When AlB3N4 [Pmm2] is calculated with PBE+D4, the cell volume per atom is 9.8 Å³/atom. We ran MEAM (force field) on hcp Ti (at 16 GPa) and found that its cell volume per atom is 15.7 Å³/atom. In experiments on Ti (P63/mmc) at ambient pressure, the volume is 17.66 Å³/atom (diffraction). We ran PET-OMAD-S (machine-learned potential) on Pb5Sn5S6Te4 [Cm] and found that its cell volume per atom is 27.9 Å³/atom. We ran MACE-MPA-0 (machine-learned potential) on GeSiO4 [Cm] (Cm order with 50% unlike pairs) and found that its cell volume per atom is 19.3 Å³/atom. We ran PET-OMat-S (machine-learned potential) on GdO2 [Fm-3m] (at 4 GPa) and found that its cell volume per atom is 13.3 Å³/atom. When IrNiSi [F-43m] is calculated with DFT-LDA, the cell volume per atom is 13.5 Å³/atom. We ran vdW-DF2 on Cd5S3Se2 [R3m] (at 8 GPa) and found that its cell volume per atom is 25.7 Å³/atom. We ran PET-OMat-S (machine-learned potential) on GaInSb2 [P3m1] (+1% biaxial strain in the (0001) plane) and found that its cell volume per atom is 33.9 Å³/atom. When CsSnI2Br perovskite [P4/mmm] (+1% uniaxial strain along [100]) is calculated with PET-OMat-S (machine-learned potential), the cell volume per atom is 47.3 Å³/atom. We ran PET-OMAD-S (machine-learned potential) on LiGaSe2 [R3m] and found that its cell volume per atom is 22.9 Å³/atom. In the lab, LiGaSe2 (Pna21) shows a volume of 22.98 Å³/atom (diffraction). When Cd2AsCl [R3m] (-2.4% biaxial strain in the (0001) plane) is calculated with CHGNet 0.3.0+D3(BJ) (machine-learned potential) (remark: doubtful: it relaxed to a cell whose proportions differ from the given one's by over 8%), the cell volume per atom is 27.7 Å³/atom. When SnWO5 [I4mm] is calculated with PET-OMat-S (machine-learned potential), the cell volume per atom is 19.3 Å³/atom. When TiGeSi [C2/c] is calculated with DFT (PBE), the cell volume per atom is 15.2 Å³/atom. We ran SevenNet-0 (machine-learned potential) on Ag3Bi2SbS6 [P-3m1] (at 6 GPa) and found that its cell volume per atom is 20.5 Å³/atom. We ran SevenNet-0 (machine-learned potential) on CdZn3O4 [Imm2] and found that its cell volume per atom is 13.0 Å³/atom. When LuTaN2F2 [P-4m2] is calculated with SevenNet-0 (machine-learned potential), the cell volume per atom is 11.8 Å³/atom. When PdSe [P63/mmc] (-1% uniaxial strain along [0001]) is calculated with DFT (PBE), the cell volume per atom is 18.7 Å³/atom. As measured, unstrained PdSe (P42/mbc) has a volume of 19.50 Å³/atom (153 K, diffraction). We ran DFT (PBEsol) on K3BiCl6 [Fm-3m] and found that its cell volume per atom is 34.9 Å³/atom. When InAlSb2 [P3m1] (+2% uniaxial strain along [11-20]) is calculated with PET-OMAD-S (machine-learned potential), the cell volume per atom is 32.0 Å³/atom. When bcc Co is calculated with DFT (PBEsol), the cell volume per atom is 10.6 Å³/atom. When Co (Fm-3m) is measured, the volume is 11.13 Å³/atom (291 K, diffraction). We ran CHGNet 0.3.0 (machine-learned potential) on Sr2PbMnO6 [P-3m1] (remark: not the ground state) and found that its cell volume per atom is 15.3 Å³/atom. When SrSc2NbO6 [R32] is calculated with DFT-LDA, the cell volume per atom is 12.1 Å³/atom. We ran r2SCAN meta-GGA on LiMnVF6 [P42nm] and found that its cell volume per atom is 11.5 Å³/atom. In the lab, it shows a volume of 11.72 Å³/atom (293 K, diffraction). We ran DFT (PBEsol) on MgTa2O6 [P42/mnm] (+0.8% uniaxial strain along [001]) and found that its cell volume per atom is 11.4 Å³/atom. In the lab, unstrained MgTa2O6 (P42/mnm) shows a volume of 11.38 Å³/atom (diffraction).